Calculated properties

With SevenNet-l3i5 (machine-learned potential), we obtain for BaCo2Sn2 in I4/mmm a formation energy per atom of -0.22 eV atom⁻¹. With PET-OMat-S (machine-learned potential), we obtain for trigonal As8Ga5In3 in P3m1, #156 a formation energy per atom of -0.26 eV atom⁻¹. With LDA, we obtain for tetragonal CaSiSnZn2 in I-4m2, #119 a formation energy per atom of -0.24 eV atom⁻¹. Calculations on In2Al2AsP3 in R3m with r²SCAN yield a formation energy per atom of -0.51 eV atom⁻¹. With r²SCAN, we obtain for rhombohedral BeTe4Zn3 in R3m, #160 a formation energy per atom of -0.52 eV atom⁻¹. Calculations on tetragonal As2CaIr2 in I4/mmm, #139 with PBEsol yield a formation energy per atom of -0.55 eV atom⁻¹. Calculations on monoclinic Ge2MoSi2W in C2/m, #12 with PET-MAD-S 1.6 (machine-learned potential) yield a formation energy per atom of -0.15 eV atom⁻¹. Calculations on hexagonal B4MoSi in P6/mmm, #191 with RPA@r2SCAN yield a formation energy per atom of 0.20 eV atom⁻¹. As measured, TiSi (Pnma) has a formation enthalpy of -145 kJ/mol (direct reaction calorimetry). With rev-vdW-DF2, we obtain for TiSi in Cmcm (remark: doubtful: it includes the strain energy of another functional's geometry) a formation energy per atom of -0.75 eV atom⁻¹. With PET-MAD-S 1.6 (machine-learned potential), we obtain for TlAlCl2F4 in C2/m a formation energy per atom of -2.37 eV atom⁻¹. With RPA@r2SCAN, we obtain for KTlSe2 in I4/mcm a formation energy per atom of -0.77 eV atom⁻¹. With r²SCAN, we obtain for orthorhombic Cu2NiW in Pmmm, #47 a formation energy per atom of 0.29 eV atom⁻¹. Calculations on tetragonal Ag3Rh4Ti in P4/mmm, #123 with vdW-DF (remark: doubtful: it includes the strain energy of another functional's geometry) yield a formation energy per atom of 0.02 eV atom⁻¹. With r²SCAN, we obtain for cubic Nb6PtV in Pm-3, #200 a formation energy per atom of -0.23 eV atom⁻¹. Calculations on BaSr2CaTa2O9 in P-3m1 with r2SCAN+D3(BJ) yield a formation energy per atom of -3.34 eV atom⁻¹. Calculations on hexagonal AsLa2Ni2P in P-6m2, #187 with PBEsol yield a formation energy per atom of -1.15 eV atom⁻¹. Calculations on rhombohedral N3VW2 in R32, #155 with PBEsol yield a formation energy per atom of -0.73 eV atom⁻¹. Calculations on cubic AgCdHfPd in F-43m, #216 with PBEsol yield a formation energy per atom of -0.32 eV atom⁻¹. With r²SCAN, we obtain for tetragonal Cd5SeTe4 in I-4, #82 a formation energy per atom of -0.60 eV atom⁻¹. Calculations on rhombohedral IrRbS2 in R-3m, #166 with PBEsol yield a formation energy per atom of -0.75 eV atom⁻¹. Calculations on RbAuS2 in P4/mbm with PET-MAD-S 1.6+D3(BJ) (machine-learned potential) yield a formation energy per atom of -0.77 eV atom⁻¹. With r2SCAN+rVV10, we obtain for tetragonal As4BeMgSi2 in I-4, #82 a formation energy per atom of -0.31 eV atom⁻¹. Calculations on MgSc3Cu2 in P4/mmm with SCAN yield a formation energy per atom of -0.26 eV atom⁻¹. Calculations on trigonal Al4As3In2N3 in P3m1, #156 with HSE06 yield a formation energy per atom of -0.43 eV atom⁻¹.